We ran PBE0 on ScAlO3 (R32) and found that its theoretical band gap is 7.07 eV.
We ran DFT (r2SCAN) on Nb2O8TaV (Cmmm) and found that its theoretical band gap is 0.00 eV.
When CHf2N3Ti2 (Pmm2) is calculated with DFT (LDA), the theoretical band gap is 0.00 eV.
We ran DFT (r2SCAN) on EuGeP2 (P3m1) and found that its theoretical band gap is 0.00 eV.
When Mo4S4Se3Te (P3m1) is calculated with DFT (LDA), the theoretical band gap is 0.23 eV.
When ordered PtGe0.375Si0.625 (Pm) (ε_[100] = +2%, uniaxial) is calculated with DFT-PBE, the theoretical band gap is 0.00 eV.
When F7K3Ti (P4/mbm) is calculated with hybrid DFT (HSE06), the theoretical band gap is 5.07 eV.
When rock-salt PbTe (Fm-3m) (+2.4% uniaxial strain along [001]) is calculated with GW (G0W0 from PBE), the theoretical band gap is 1.06 eV. Experimentally, unstrained PbTe (rock-salt, Fm-3m) has a band gap of 0.3 eV.
We ran DFT-PBEsol on TaP (P-6m2) (-0.75% biaxial strain in the (11-20) plane) and found that its theoretical band gap is 0.00 eV. Experiment gives unstrained TaP (I41md) a band gap of 0 eV (metallic, no gap).
We ran LAK on N4NbZr3 (Cmmm) (shear strain of +6.75% between the [001] and [100] directions) and found that its theoretical band gap is 0.00 eV.
We ran DFT-PBE on Li6PAs (P-6m2) and found that its theoretical band gap is 0.63 eV.
When WMoSe4 (P-6m2) (-1.2% biaxial strain in the (0001) plane) is calculated with rev-vdW-DF2, the theoretical band gap is 0.89 eV. Experimentally, Mo0.5W0.5Se2 (monolayer, P63/mmc) has an optical gap of 1.57 eV (monolayer, 300 K, photoluminescence).
When carborundum (SiC) (R-3m) (+1.6% axial strain along [11-20] at fixed cross-section) is calculated with GFN1-xTB (tight binding), the theoretical band gap is 0.98 eV. When unstrained SiC (2H) is measured, the band gap is 3.33 eV (low temperature).
We ran DFT-PBE on GaN2Y (R-3m) (fixed YInN2 cell) and found that its theoretical band gap is 0.77 eV.
We ran GW (G0W0 from LDA) on muriate of potash (KCl) (at a pressure of 3 GPa) and found that its theoretical band gap is 8.48 eV. When KCl (Fm-3m) at ambient pressure is measured, the band gap is 8.5 eV.
We ran PW91 on Cd13K (Fm-3c) and found that its theoretical band gap is 0.00 eV.
When PtSiTi (F-43m) (fixed TiNiSi cell) is calculated with DFT-PBE, the theoretical band gap is 0.96 eV.
We ran DFT-PBEsol on PbS2Zn (P-6m2) (at a pressure of 1 GPa) and found that its theoretical band gap is 0.84 eV.
When IrPt3Si4 (Pm) ((010) in-plane biaxial strain of +2.4%) is calculated with SCAN, the theoretical band gap is 0.00 eV.
When AlIn5N6 (Pmm2) is calculated with DFT (LDA), the theoretical band gap is 0.00 eV.
When KLiO6Ta2 (Pmm2) (ε_[010] = +0.8%, uniaxial) is calculated with DFT-PBE, the theoretical band gap is 2.13 eV.
We ran DFT-PBEsol on SnSiO4 (C2221) (-1% biaxial strain in the (001) plane) and found that its theoretical band gap is 3.01 eV.
When AgAu2N (P4/mmm) is calculated with HSE06+D3(BJ), the theoretical band gap is 0.63 eV.
We ran AM05 on In2Zn (I4/mcm) and found that its theoretical band gap is 0.00 eV.
When disilver telluride (Ag2Te) (Cmce) is calculated with DFT-PBEsol, the theoretical band gap is 0.00 eV. Experimentally, Ag2Te (P21/c) has a band gap of 0.02 eV.
When cubic SrTiO3 (Pm-3m) (+1.6% uniaxial strain along [111]) is calculated with DFT-PBEsol, the theoretical band gap is 1.80 eV. Experimentally, unstrained SrTiO3 (perovskite, Pm-3m) has a band gap of 3.25 eV (ellipsometry).
We ran GW (G0W0 from PBE) on ordered Mg0.75Zn0.25O (Pm-3m) ((001) in-plane biaxial strain of -1%) and found that its theoretical band gap is 4.25 eV.
When Cs2CdSeSO6 (R3m) is calculated with PBE0, the theoretical band gap is 5.59 eV.
We ran vdW-DF-cx on GeO2Pb (P4/nmm) and found that its theoretical band gap is 1.14 eV.
We ran DFT (r2SCAN) on Ni2MnIn (Fm-3m) and found that its theoretical band gap is 0.00 eV.
When ordered AlAs0.8Sb0.2 (I-4m2) ((001) in-plane biaxial strain of +0.5%) is calculated with r2SCAN+rVV10, the theoretical band gap is 1.41 eV.
When BPO4 (I222) (+3% uniaxial strain along [100]) is calculated with HSE06@PBE, the theoretical band gap is 7.62 eV.